{"formula": "GePb2Te3", "sg": "P-3m1", "case": "at 6 GPa", "xc": "optB88-vdW", "cell volume per atom [Å³ per atom]": 29}
{"formula": "Ag2TeBr6", "sg": "R-3", "xc": "r²SCAN+D3(BJ)", "cell volume per atom [Å³ per atom]": 29}
{"formula": "BaMnGe", "sg": "P4/nmm", "case": "-1% biaxial strain in the (100) plane", "xc": "DFT-r2SCAN", "remark": "doubtful: this method may have relaxed the cell to another structure than the given one", "cell volume per atom [Å³ per atom]": 31, "experiment": "unstrained BaMnGe (P4/nmm): volume 26.93 Å³/atom (diffraction)"}
{"formula": "Ag2RuBr6", "sg": "R-3", "xc": "r²SCAN+rVV10", "cell volume per atom [Å³ per atom]": 26}
{"formula": "NaCu3SSe", "sg": "P3m1", "xc": "DFT-r2SCAN", "cell volume per atom [Å³ per atom]": 22}
{"formula": "ZnPbF6", "sg": "R-3", "case": "ε_[1-100] = +1%, uniaxial", "xc": "DFT-PBEsol", "cell volume per atom [Å³ per atom]": 14, "experiment": "unstrained ZnPbF6 (R-3): volume 13.86 Å³/atom (diffraction)"}
{"formula": "Hf2V3Co", "sg": "R-3m", "xc": "DFT-HSE06", "cell volume per atom [Å³ per atom]": 15}
{"formula": "TiIrCuAl", "sg": "F-43m", "xc": "DFT-r2SCAN", "cell volume per atom [Å³ per atom]": 14}